Calculated properties

Within DFT (LDA), FeIr2Rh (space group I-4m2) (at a pressure of 4 GPa) is found to have a density of states within about 0.2 eV of the Fermi level of 1.184 states/eV per atom, a mean Fermi velocity of 4.161 10⁵ m/s, a spin polarisation near the Fermi level of -5.02 % and a largest spin moment on one atom of 1.277 μB.
Within DFT (r2SCAN), In7PAs5Sb (space group R3m) is found to have a formation energy of -0.35 eV per atom.
Within GFN1-xTB (tight binding), Bi4GeTe7 (space group P-3m1) (shear strain of +3% between the [1-100] and [0001] directions) is found to have a lowest optical phonon at the zone centre (negative if imaginary) of -155.4 cm⁻¹.
CdZr4 (space group I4/mmm) was studied in DFT (r2SCAN), where its density equals 6.999 g/cm³, its mean distance to the nearest neighbour equals 3.165 Å, its lattice constant a equals 3.172 Å, its lattice constant c equals 22.51 Å and its mean distance from the Cd site to its 12 nearest neighbours equals 3.164 Å.
RbNa2As (space group R-3m) was studied in BEEF-vdW, where its shear modulus (Hill average) equals 9.96 GPa, its Young's modulus (Hill average) equals 23.56 GPa, its elastic constant C11 equals 43.37 GPa, its elastic constant C12 equals 11.93 GPa, its elastic constant C13 equals 1.73 GPa and its elastic constant C33 equals 14.20 GPa.
When CaH2 (Pnma) is measured, the formation enthalpy is -181 kJ/mol. calcium hydride (CaH2) (space group P4_2/mnm) was studied in SCAN+rVV10, where its formation energy equals -0.56 eV per atom.
Pb2SiSn (space group R3m) was studied in HISS, where its density of states within about 0.4 eV of the Fermi level equals 0.093 states/eV per atom.
In experiments on PbO (phase not stated), the thermal conductivity is 2.77 W/(m K) (ceramic, 311 K, not fully dense, bulk density 7.98 g/cm3, high vacuum apparatus) and the thermal conductivity is 2.77 W/(m K) (ceramic, 310.9 K, bulk density 7.98 g/cm3). lead(II) oxide (PbO) (space group I4/m) was studied in DFT (r2SCAN), where its lowest optical phonon at the zone centre (negative if imaginary) equals 25.78 cm⁻¹, its mean lattice thermal conductivity at 300 K equals 3.429 W/(m K), its lattice thermal conductivity along the c axis at 300 K equals 9.100 W/(m K) and its mean lattice thermal conductivity at 300 K with a single isotope of each element equals 3.435 W/(m K).